Computed values

When ordered Mg0.25Zn0.75O (#115) is calculated with GW (G0W0@HSE06), the calculated electronic band gap is 3.75 eV. Experimentally, Mg0.25Zn0.75O (alloy, wurtzite, P63mc) has a band gap of 3.8 eV (film, 300 K, optical absorption).
We ran PBEsol on IrSnTe (#14) and found that its calculated electronic band gap is 0.16 eV.
When rhombohedral Al4C3 (#166) (-4.5% uniaxial strain along [1-100], other dimensions held) is calculated with DD-r2SCANH, the calculated electronic band gap is 1.98 eV. Experimentally, unstrained Al4C3 (R-3m) has a band gap of 2.3 eV (single crystal, optical absorption).
When Ni2Ge (#194) (+2% biaxial strain in the (0001) plane) is calculated with PBEsol, the calculated electronic band gap is 0.00 eV.
We ran rSCAN on Sc2ZnSb (Amm2) and found that its calculated electronic band gap is 0.00 eV.
When EuAl2GaSi (#107) is calculated with PBEsol, the calculated electronic band gap is 0.00 eV.
We ran HSE06 on V2TaNbC4 (#25) and found that its calculated electronic band gap is 0.00 eV.
When Ru4HfSi3 (#229) is calculated with r²SCAN, the calculated electronic band gap is 0.00 eV.
When CaZrSi2O7 (#5) is calculated with HSE06, the calculated electronic band gap is 6.59 eV.
We ran r2SCAN+SOC on Ba2Cu2CoO2Se2 (#139) and found that its calculated electronic band gap is 0.00 eV.
When zinc-blende PbSe is calculated with N12-SX, the calculated electronic band gap is 1.15 eV. Measurements on PbSe (cubic, Fm-3m) find a band gap of 0.27 eV (300 K).
We ran HISS on 3R-CuInO2 (+1.5% uniaxial strain along [11-20], other dimensions held) and found that its calculated electronic band gap is 2.61 eV.
When Ba2CuO2F (#166) is calculated with TASK, the calculated electronic band gap is 3.15 eV.
When Na2InAlSe4 (#82) is calculated with DD-RSH-CAM, the calculated electronic band gap is 3.71 eV.
We ran SOGGA on MnFe2Al3 (#123) and found that its calculated electronic band gap is 0.00 eV.
We ran HSE06 on Li2Ga2S3Se (#5) and found that its calculated electronic band gap is 3.91 eV.